First-principles data

Calculations on hexagonal Pt-Cu-Al compound PtCuAl2 (P-6m2) with PBEsol yield an elastic stiffness c33 of 281.4 GPa, an elastic stiffness c44 of 62.36 GPa, a VRH Poisson's ratio of 0.343, an isotropic aggregate VP of 4.870 km/s, a polycrystalline shear wave velocity of 2.382 km/s and a Debye characteristic temperature from elastic data of 328.9 K.

Calculations on HfSiO4 (I41/amd) with PBEsol yield an elastic stiffness c33 of 488.3 GPa, an elastic stiffness c44 of 110.4 GPa, a VRH Poisson's ratio of 0.296, an isotropic aggregate VP of 7.357 km/s, a polycrystalline shear wave velocity of 3.962 km/s and a Debye characteristic temperature from elastic data of 596.3 K.

With PBEsol, we obtain for tetragonal scandium aluminum nitride (ScAlN2) (P4/nmm) an elastic stiffness c33 of 433.8 GPa, an elastic stiffness c44 of 200.2 GPa, a VRH Poisson's ratio of 0.192, an isotropic aggregate VP of 10.40 km/s, a polycrystalline shear wave velocity of 6.421 km/s and a Debye characteristic temperature from elastic data of 982.9 K.

With r2SCAN, we obtain for hexagonal hafnium titanium niobium nitride (HfTi2NbN4) (P-6m2) an elastic stiffness c33 of 621.2 GPa, an elastic stiffness c44 of 106.5 GPa, a VRH Poisson's ratio of 0.268, an isotropic aggregate VP of 7.711 km/s, a polycrystalline shear wave velocity of 4.341 km/s and a Debye characteristic temperature from elastic data of 660.0 K.

With PBEsol, we obtain for wurtzite gallium(III) nitride (P63mc) an elastic stiffness c33 of 383.8 GPa, an elastic stiffness c44 of 91.12 GPa, a VRH Poisson's ratio of 0.263, a Vickers hardness HV from an empirical formula of 16.14 GPa, an isotropic aggregate VP of 7.375 km/s and a polycrystalline shear wave velocity of 4.182 km/s. In experiments on it, the C33 is 398 GPa (wurtzite), the C44 is 105 GPa (single crystal, 300 K), the Poisson's ratio is 0.18 (single crystal, 298 K), the microindentation hardness is 10.2 GPa (wurtzite), the longitudinal speed of sound is 7.8 km/s (from the single-crystal elastic constants) and the transverse speed of sound is 4.44 km/s (from the single-crystal elastic constants).

With PBEsol, we obtain for tetragonal Ga4As3Sb (I-42m) an elastic stiffness c33 of 100.7 GPa, an elastic stiffness c44 of 49.88 GPa, a VRH Poisson's ratio of 0.245, a Vickers hardness HV from an empirical formula of 5.953 GPa, an isotropic aggregate VP of 4.652 km/s and a polycrystalline shear wave velocity of 2.703 km/s.

With PBEsol, we obtain for Ti (P6/mmm) (at 12 GPa) an elastic stiffness c33 of 321.2 GPa, an elastic stiffness c44 of 61.30 GPa, a VRH Poisson's ratio of 0.307, an isotropic aggregate VP of 6.933 km/s, a polycrystalline shear wave velocity of 3.656 km/s and a Debye characteristic temperature from elastic data of 493.1 K. Experiment gives Ti (P6/mmm) at ambient pressure a C33 of 228.4 GPa (300 K, measured polycrystal stiffness) and a C44 of 70.5 GPa (300 K, measured polycrystal stiffness). Experiment gives Ti (P63/mmc) at ambient pressure a Poisson's ratio of 0.34 (>99% purity), a longitudinal speed of sound of 6000 m/s (293 K), a transverse speed of sound of 3.125 km/s (polycrystal, 295 K) and a Debye temperature of 430 K (approximate value).

With PBEsol, we obtain for tetragonal B2NP (P-4m2) (ε_[001] = +1%, uniaxial) an elastic stiffness c33 of 503.4 GPa, an elastic stiffness c44 of 243.1 GPa, a total energy per atom referenced to zero strain of 1.196 meV atom⁻¹, a stress along the uniaxial loading direction (positive for tension) of 4.557 GPa, a VRH Poisson's ratio of 0.142 and an isotropic aggregate VP of 12.63 km/s.

With PBEsol, we obtain for matlockite (PbFCl) an elastic stiffness c33 of 70.81 GPa, an elastic stiffness c44 of 20.74 GPa, a VRH Poisson's ratio of 0.336, an isotropic aggregate VP of 3.425 km/s, a polycrystalline shear wave velocity of 1.702 km/s and a Debye characteristic temperature from elastic data of 210.3 K.

Calculations on HfVWC2 (R3m) with PBEsol yield an elastic stiffness c33 of 481.5 GPa, an elastic stiffness c44 of 144.5 GPa, a Drude plasma energy ħω_p averaged over directions of 4.181 eV, an unscreened plasma energy in the basal plane of 4.170 eV, a Drude plasma energy ħω_p along the c axis of 4.202 eV and a mean ρ0 × λ over crystal directions of 15.50 10⁻¹⁶ Ω m².

Calculations on trigonal gallium aluminum phosphide (GaAlP2) (P3m1) (biaxially strained by -1% in the (0001) plane) with PBEsol yield an elastic stiffness c33 of 188.1 GPa, an elastic stiffness c44 of 38.04 GPa, a total energy per atom referenced to zero strain of 2.538 meV atom⁻¹, a ⟨σ∥⟩ (tension positive) of -2.003 GPa, a VRH Poisson's ratio of 0.275 and an isotropic aggregate VP of 6.862 km/s.

With PBEsol, we obtain for rhombohedral scandium gallium nitride (ScGaN2) (R-3m) (biaxially strained by +1% in the (0001) plane) an elastic stiffness c33 of 406.3 GPa, an elastic stiffness c44 of 82.28 GPa, a total energy per atom referenced to zero strain of 3.148 meV atom⁻¹, a ⟨σ∥⟩ (tension positive) of 4.962 GPa, a VRH Poisson's ratio of 0.297 and an isotropic aggregate VP of 7.656 km/s.

With PBEsol, we obtain for rhombohedral sodium indium selenide (NaInSe2) (R-3m) (biaxially strained by +2.4% in the (0001) plane) an elastic stiffness c33 of 52.62 GPa, an elastic stiffness c44 of 22.03 GPa, a total energy per atom referenced to zero strain of 7.485 meV atom⁻¹, a ⟨σ∥⟩ (tension positive) of 2.230 GPa, a VRH Poisson's ratio of 0.243 and an isotropic aggregate VP of 3.633 km/s.

With PBEsol, we obtain for tetragonal sodium iron arsenide (NaFeAs) (P4/nmm) an elastic stiffness c33 of 57.29 GPa, an elastic stiffness c44 of 28.28 GPa, a VRH Poisson's ratio of 0.226, an isotropic aggregate VP of 4.437 km/s, a polycrystalline shear wave velocity of 2.639 km/s and a Debye characteristic temperature from elastic data of 337.9 K.

With PBEsol, we obtain for tetragonal indium gallium nitride (InGa2N3) (I-4m2) an elastic stiffness c33 of 235.0 GPa, an elastic stiffness c44 of 113.2 GPa, a VRH Poisson's ratio of 0.290, a Vickers hardness HV from an empirical formula of 12.32 GPa, an isotropic aggregate VP of 6.530 km/s and a polycrystalline shear wave velocity of 3.549 km/s.

With PBEsol, we obtain for trigonal cadmium zinc telluride (CdZnTe2) (P3m1) an elastic stiffness c33 of 86.47 GPa, an elastic stiffness c44 of 14.57 GPa, a VRH Poisson's ratio of 0.329, an isotropic aggregate VP of 3.432 km/s, a polycrystalline shear wave velocity of 1.731 km/s and a Debye characteristic temperature from elastic data of 183.8 K.

With PBEsol, we obtain for chalcopyrite silver gallium ditelluride an elastic stiffness c33 of 62.23 GPa, an elastic stiffness c44 of 24.33 GPa, a VRH Poisson's ratio of 0.336, an isotropic aggregate VP of 3.490 km/s, a polycrystalline shear wave velocity of 1.735 km/s and a Debye characteristic temperature from elastic data of 186.9 K. As measured, it has a longitudinal speed of sound of 2.99 km/s and a Debye temperature of 212 K (chalcopyrite).

With PBEsol, we obtain for hexagonal hafnium ruthenium carbide (Hf2RuC) (P63/mmc) an elastic stiffness c33 of 388.8 GPa, an elastic stiffness c44 of 71.30 GPa, a VRH Poisson's ratio of 0.297, an isotropic aggregate VP of 4.993 km/s, a polycrystalline shear wave velocity of 2.684 km/s and a Debye characteristic temperature from elastic data of 363.6 K.

Calculations on TaGa3 (I4/mmm) with r2SCAN yield an elastic stiffness c33 of 269.4 GPa, an elastic stiffness c44 of 80.09 GPa, an unscreened plasma energy in the basal plane of 2.448 eV, a mean ρ0 × λ over crystal directions of 43.84 10⁻¹⁶ Ω m², a ρλ perpendicular to the c-axis of 47.41 10⁻¹⁶ Ω m² and a VRH Poisson's ratio of 0.237.

Calculations on NaYSe2 (R-3m) with PBEsol yield an elastic stiffness c33 of 58.29 GPa, an elastic stiffness c44 of 23.44 GPa, a VRH Poisson's ratio of 0.236, an isotropic aggregate VP of 4.136 km/s, a polycrystalline shear wave velocity of 2.431 km/s and a Debye characteristic temperature from elastic data of 274.6 K.

Calculations on tetragonal lanthanum rhodium silicide (LaRh2Si2) (I4/mmm) with PBEsol yield an elastic stiffness c33 of 189.4 GPa, an elastic stiffness c44 of 101.9 GPa, a VRH Poisson's ratio of 0.250, an isotropic aggregate VP of 5.766 km/s, a polycrystalline shear wave velocity of 3.328 km/s and a Debye characteristic temperature from elastic data of 426.7 K. Measurements on LaRh2Si2 (I4/mmm) find a Debye temperature of 330 K.

With PBEsol, we obtain for AlB2-type scandium diboride an elastic stiffness c33 of 385.1 GPa, an elastic stiffness c44 of 194.5 GPa, a VRH Poisson's ratio of 0.121, an isotropic aggregate VP of 11.23 km/s, a polycrystalline shear wave velocity of 7.369 km/s and a Debye characteristic temperature from elastic data of 1121 K. Experimentally, it has a Debye temperature of 790 K (calorimetric).

Calculations on tetragonal WNbGeSi3 (P4mm) with PBEsol yield an elastic stiffness c33 of 437.1 GPa, an elastic stiffness c44 of 195.4 GPa, a Drude plasma energy ħω_p averaged over directions of 3.664 eV, an unscreened plasma energy in the basal plane of 4.235 eV, a Drude plasma energy ħω_p along the c axis of 2.096 eV and a mean ρ0 × λ over crystal directions of 22.71 10⁻¹⁶ Ω m².

Calculations on trigonal scandium aluminum arsenide (ScAlAs2) (P3m1) with PBEsol yield an elastic stiffness c33 of 92.58 GPa, an elastic stiffness c44 of 6.75 GPa, a VRH Poisson's ratio of 0.406, an isotropic aggregate VP of 4.681 km/s, a polycrystalline shear wave velocity of 1.863 km/s and a Debye characteristic temperature from elastic data of 213.8 K.